DFT results

DFT-PBEsol gives Ga$_{3}$In$_{2}$N$_{5}$ (R3m) a calculated band gap of 0.17 eV. In experiments on Ga3In2N5 (alloy, P63mc), the band gap is 2.05 eV (film, optical transmission).
DFT-PBE predicts that Hf$_{2}$S$_{3}$Se (P3m1) ((0001) in-plane biaxial strain of +3%, no out-of-plane cell relaxation) has a directionally averaged hole effective mass (harmonic mean) of 0.390 m0.
PBE+D4 gives CdLi$_{2}$SiTe$_{4}$ (I-4) a formation energy from the elements of -0.53 eV/atom.
DFT-PBE predicts that MoWO$_{6}$ (P2$_{1}$/m) (uniaxial strain ∥ [001]: +3%, transverse dimensions constant) has a mean NN distance of 1.829 Å, a minimum first-shell distance around O of 1.723 Å and a d$_{max}$ from O to its first coordination shell of 1.929 Å.
MACE-MPA-0 (machine-learned potential) predicts that Zn3CdSnSiO8 (R3m) has an elastic stiffness coefficient c$_{44}$ of 26.47 GPa, a Poisson's ratio from the Hill-averaged bulk and shear moduli of 0.422, an isotropic aggregate V$_{P}$ of 5.577 km s⁻¹, a transverse acoustic velocity v$_{T}$ in polycrystalline form of 2.048 km s⁻¹ and a θ$_{D}$ from the mean sound velocity of 304.9 K.
DFT-PBE predicts that Sn$_{2}$Au$_{3}$Pd (C2/m) has a near-Fermi-level density of states (DOS, window half-width ≈ 0.4 eV) of 0.389 states/eV per atom.
DFT (LDA) predicts that ZrN (P6$_{3}$/mmc) (remark: without LO-TO splitting) has a highest Γ-point phonon frequency of 661 cm-1.
PET-OMAD-S (machine-learned potential) predicts that Al$_{2}$In$_{2}$SbAs$_{3}$ (R3m) has a lowest zone-center optical phonon frequency (negative if imaginary) of 35.89 cm-1.
PET-OMat-S (machine-learned potential) predicts that Zr2W3N5 (R-3m) has a formation energy from the elements of -0.64 eV/atom.
MACE-MPA-0 (machine-learned potential) gives SiO2 (Ama2) (+2% biaxial strain in the (100) plane) a strain energy per atom of 2.538 meV per atom and an avg. in-plane stress (+ = tension) of 1.319 GPa.
DFT-PBE gives NaY2ScS4 (C2/m) (-3% uniaxial strain along [010]) a strain energy per atom of 6.329 meV per atom and a tension-positive uniaxial stress of -3.264 GPa.
DFT-PBEsol gives Nb$_{4}$Se$_{3}$ (R-3m) an average volume per atom of 17.9 A^3/atom.
DFT-PBEsol predicts that Ti$_{2}$TaBa$_{3}$O$_{9}$ (P4/mmm) has a calculated band gap of 0.00 eV.
HSE06+SOC predicts that YbS (Fm-3m) (keeping the YbSe lattice) has a calculated band gap of 0.95 eV. When unstrained YbS (Fm-3m) is measured, the band gap is 1.0 eV (approximate value).
DFT-HSE06 gives CrBr2 (C2/m) (at 3 GPa) (remark: not the ground state) a largest single-site spin moment (m$_{max}$) of 3.567 μB.
DFT-PBE gives PdNiSn2 (P21/m) an average volume per atom of 18.7 A^3/atom.
DFT-PBE gives Co$_{2}$FeMoP$_{2}$ (P-62m) (+3% axial strain in the [0001] direction) an a-axis lattice constant of 5.723 Å, a cell parameter along the c axis of 7.436 Å, a theoretical density of 7.831 g/cm3, a mean NN distance of 2.232 Å, a minimum first-shell distance around P of 2.163 Å and a d$_{max}$ from P to its first coordination shell of 2.614 Å.
DFT-r2SCAN gives Sc4AlN5 (R-3m) a formation energy from the elements of -2.02 eV/atom.
non-SCC DFTB+LJ (tight binding) predicts that a sheet of MoS2 (-0.5% biaxial strain in its plane) has a calculated band gap of 0.00 eV.
MACE-MPA-0+D3(BJ) (machine-learned potential) predicts that ZrHfS$_{3}$Se (P3m1) has a G$_{Hill}$ of 24.08 GPa, a Hill-averaged Young's modulus of 60.30 GPa, an elastic stiffness coefficient c$_{11}$ of 140.6 GPa, an elastic stiffness coefficient c$_{12}$ of 26.99 GPa, an elastic stiffness coefficient c$_{13}$ of 10.40 GPa and an elastic stiffness coefficient c$_{33}$ of 45.33 GPa.
DFT (LDA) predicts that SnCuO$_{2}$ (P4mm) has an average volume per atom of 14.6 A^3/atom.
DFT-PBE predicts that Ga$_{2}$NiMn (Fm-3m) has a mean carrier speed at the Fermi energy of 3.423 10⁵ m/s.
DFT-PBEsol gives MoNb$_{2}$ (Fmmm) a Poisson's ratio from the Hill-averaged bulk and shear moduli of 0.367, an isotropic aggregate V$_{P}$ of 5.599 km s⁻¹, a transverse acoustic velocity v$_{T}$ in polycrystalline form of 2.564 km s⁻¹ and a θ$_{D}$ from the mean sound velocity of 336.7 K.
CHGNet 0.3.0 (machine-learned potential) gives a 2D sheet of TiMnCl$_{6}$ (isotropic in-plane strain of -1.2%) a strain energy per atom of 1.119 meV per atom and an average in-plane stress σ$_{2D}$ (+ tensile, − compressive) of -0.321 N/m.
DFT-PBEsol predicts that PdCoFe$_{2}$ (Cmmm) (+2% equibiaxial strain in (010)) has a calculated band gap of 0.00 eV.
DFT-r2SCAN gives MgLaLuO4 (I4mm) (at 12 GPa) a ΔV/V$_{0}$ of -6.458 %.
DFT-PBE predicts that Bi$_{9}$V$_{4}$Hf (P4/n) has a total magnetic moment per atom of 0.00 Bohr magnetons per atom.
DFT (LDA) predicts that SnTiS4 (P-3m1) (remark: doubtful: the gap is so narrow that the bands may be crossed or inverted) has a calculated band gap of 0.07 eV.
HSE06@PBE predicts that PtMgSr$_{3}$O$_{6}$ (R-3c) (-2.4% axial strain in the [1-100] direction) has a calculated band gap of 4.28 eV.
DFT-PBE predicts that B3 AlAs (+0.5% equibiaxial strain in (001)) has a calculated band gap of 1.45 eV. In experiments on unstrained AlAs (cubic, F-43m), the band gap is 2.16 eV (indirect).
DFT-PBE predicts that Ti$_{3}$HfSi$_{8}$ (C222) (+2% equibiaxial strain in (001)) has a calculated band gap of 0.00 eV.
PBE+D3(BJ) predicts that Zn$_{2}$MgO$_{3}$ (Cmc2$_{1}$) (Cmc21 site ordering, fraction of unlike pairs = 44%) (remark: doubtful: it includes the strain energy of another functional's geometry) has an energy measured from that of the Cmc21 ordering with an unlike-pair fraction of 33% of -1.376 meV per atom.